First-principles data

| Crystal | Symmetry | System | Method | Remark | Result | experiment |
|---|---|---|---|---|---|---|
| ordered Ga<sub>0.2</sub>Al<sub>0.8</sub> | I4/mmm, #139 | - | MACE-MPA-0 (machine-learned potential) | - | incompressibility 77 GPa | - |
| N<sub>2</sub>RuTa | P3m1, #156 | - | DFT-LDA | - | volume 12.1 Å^3/atom | - |
| ordered Ta<sub>0.5</sub>Nb<sub>0.5</sub>C | C2/m, #12 | uniaxial strain ε = +1.6% along [001] | DFT (r2SCAN) | - | volume 11.3 Å^3/atom | - |
| Hf<sub>2</sub>O<sub>8</sub>SiTi | I-4m2, #119 | - | LAK | - | calculated direct band gap 4.184 eV | - |
| AlLa<sub>2</sub>NiO<sub>6</sub> | P4/mmm, #123 | - | DFT (PBE) | doubtful | net spin moment 0.04 μB/atom | - |
| Mg7Zr | Fm-3m | - | MACE-MPA-0 (machine-learned potential) | - | wavenumber of the lowest-lying optical phonon at the Brillouin zone centre (negative if imaginary) 82.66 cm^-1 | - |
| FeNi<sub>3</sub> | R-3m, #166 | +1% isotropic strain within the (11-20) plane | DFT (r2SCAN) | - | net spin moment 1.22 μB/atom | unstrained FeNi3 (Cu3Au type, Pm-3m): saturation moment per atom = 1.2 μB (ordered, approximate) |
| Pb<sub>3</sub>SeTe<sub>2</sub> | P-3m1, #164 | - | HSE06@PBE | - | calculated band-gap energy 0.98 eV | - |
| Cr<sub>2</sub>O<sub>3</sub> | R-3c, #167 | - | LAK | - | highest spin magnetic moment among all atomic sites 2.770 μ_B | ordered moment = 2.8 μB (corundum, for Cr, neutron diffraction) |
| CGe<sub>7</sub> | P-43m, #215 | - | GFN1-xTB (tight binding) | - | volume 21.3 Å^3/atom | - |
| AlB<sub>3</sub>N<sub>4</sub> | P-6m2, #187 | - | PBE+D3(BJ) | - | lattice constant a 2.704 Å; theoretical density 2.232 g/cm3; average distance from each atom to its closest neighbor 1.561 Å | - |
| Sn | Pm-3m, #221 | at 0.5 GPa | GFN1-xTB (tight binding) | - | volume 24.2 Å^3/atom | Sn (I41/amd) at ambient pressure: volume = 27.06 Å³/atom (298 K, diffraction) |
| CuNi3Zn4 | I4/mmm | -0.8% biaxial strain in the (001) plane | PET-OMat-S (machine-learned potential) | - | volume 12.2 Å^3/atom | - |
| BaHf<sub>2</sub>O<sub>6</sub>Pb | P4/mmm, #123 | - | DFT (r2SCAN) | doubtful: it includes the strain energy of another functional's geometry | formation energy from the elements -3.28 eV/atom | - |
| ordered GaP<sub>0.25</sub>As<sub>0.25</sub>Sb<sub>0.5</sub> | Cm, #8 | +1.6% isotropic strain within the (001) plane | DFT (PBEsol) | - | E(ε) − E(0) 4.498 meV atom⁻¹; direction-averaged in-plane stress σ<sub>ip</sub> (positive for tension) 1.782 GPa | - |
| zinc-blende AlAs | F-43m | -1% biaxial strain in the (001) plane | DFT (PBE) | - | volume 23.3 Å^3/atom | unstrained AlAs (F-43m): volume = 22.67 Å³/atom (diffraction) |